Formula & Space group & System & Method & Remark & Result & measured \\
\hline
trigonal Ni$_2$CoCuSn$_4$ & P$\bar{3}$m1 & - & MACE-MPA-0 (machine-learned potential) & - & formation energy per atom -0.1 eV atom⁻¹ & - \\
tetragonal Mn$_3$FePt$_4$ & P4/mmm & - & HSE06 & not the ground state; doubtful: the cell isn't fully relaxed & mean atomic volume 15 Å3/atom & - \\
ScGeBiTe4 & - & sheet & WC & doubtful & CBM depth below vacuum 4.9 eV & - \\
rhombohedral MgLa$_2$ZrO$_6$ & R$\bar{3}$ & - & r2SCAN & - & electron band mass 2.08 m₀ & - \\
monoclinic Sr$_3$Zn$_4$Si$_2$ & C2/m & at 6 gigapascals & r2SCAN & - & mean atomic volume 22 Å3/atom & - \\
C14H8S6 & P21/c & at 1 GPa & r2SCAN+D3(BJ) & - & computed E$_g$ 1.0 eV & - \\
tetragonal ordered ScZr$_{0.5}$Ti$_{0.5}$Co$_2$ & P4/mmm & biaxially strained by +3.6% in the (100) plane, cell otherwise fixed & r2SCAN+rVV10 & doubtful & net magnetic moment μ 0.3 μB per atom & - \\
hexagonal Mg$_4$NiPdGe$_2$ & P$\bar{6}$m2 & - & r2SCAN & - & formation energy per atom -0.3 eV atom⁻¹ & - \\
Zr3Hf2S7Se3 & P3m1 & - & revPBE0 & - & computed E$_g$ 1.5 eV & - \\
monoclinic Co$_2$Cu$_3$Pt$_3$ & Pm & - & PET-OMat-S (machine-learned potential) & - & K$_0$ 185 GPa & - \\
tetragonal ordered Ni$_3$Si$_{0.5}$Ge$_{0.5}$ & I4/mmm & - & r2SCAN & - & mean atomic volume 11 Å3/atom & - \\
trigonal HfSn$_3$S$_6$Se$_2$ & P3m1 & - & r2SCAN0 & - & computed E$_g$ 2.1 eV & - \\
orthorhombic WMo$_{11}$ & Immm & +1.8% shear, axes [001] and [010] & EAM (force field) & - & E$_{strained}$ − E$_{unstrained}$ 1.845 meV atom⁻¹; shear stress τ 2.098 GPa & - \\
trigonal Ta$_2$CrGe$_3$C$_6$ & P3m1 & - & r2SCAN & - & mean atomic volume 13 Å3/atom & - \\
rhombohedral Hf$_3$Cr$_2$C$_2$N$_3$ & R3m & constrained to the Ti$_3$Cr$_2$C$_2$N$_3$ lattice & PBEsol & doubtful & density of states N(E) averaged over approximately E$_F$ ± 0.2 eV 0.315 states/eV per atom; spin polarization P close to the Fermi level -32.80 %; largest atomic spin magnetic moment 1.822 Bohr magnetons & - \\
tetragonal FeNi$_9$Cu$_2$ & P4/mmm & uniaxially strained by +1.2% along [001] & r2SCAN & - & lattice parameter a 3.495 angstrom; c-axis lattice parameter 10.60 angstrom; mass density 9.120 g/cm3; average nearest-neighbor distance 2.471 angstrom; shortest Fe–X distance (X in the first shell) 2.471 angstrom; maximum distance from Fe to its first-shell neighbors 2.478 angstrom & - \\
tetragonal Rh$_4$Zn$_3$As & I4/mmm & - & r2SCAN & - & mass density 10.55 g/cm3; average nearest-neighbor distance 2.571 angstrom; lattice parameter a 4.234 angstrom; c-axis lattice parameter 11.98 angstrom; avg. NN distance at the As site (8 neighbors) 2.564 angstrom & - \\
orthorhombic Zr$_2$AgAuZn$_4$ & Amm2 & - & PBEsol & - & formation energy per atom -0.3 eV atom⁻¹ & - \\
alpha-cristobalite GeO$_2$ & P4$_1$2$_1$2 & uniaxially strained by -2.4% along [110] & r2SCAN & - & mean atomic volume 15 Å3/atom & unstrained GeO2 (P42/mnm): volume 9.23 Å³/atom (diffraction) \\
monoclinic TiNb$_4$ & C2/m & - & HSEsol & - & computed E$_g$ 0.0 eV & - \\
Li2CaPbCl6 & R3 & -1.5% uniaxial strain along [0001] & HSE06 & - & mean atomic volume 24 Å3/atom & - \\
Ca2MnSbO6 & C2/m & +2.4% shear strain between [001] and [010] & r2SCANh & not the ground state & largest atomic spin magnetic moment 3.461 Bohr magnetons & - \\
triclinic HZn$_2$PSe$_5$ & P$\bar{1}$ & - & r2SCAN & - & mass density 4.053 g/cm3; average nearest-neighbor distance 2.093 angstrom; lattice parameter a 6.544 angstrom; cell length b 8.020 angstrom; c-axis lattice parameter 9.233 angstrom; mean first-shell distance ⟨R⟩ for the Se site 2.073 angstrom & - \\
monoclinic ordered Zr$_{0.5}$Ti$_{1.5}$Pd$_2$InSb & C2 & - & HSE06 & - & avg. NN distance at the Pd site (8 neighbors) 2.687 angstrom & - \\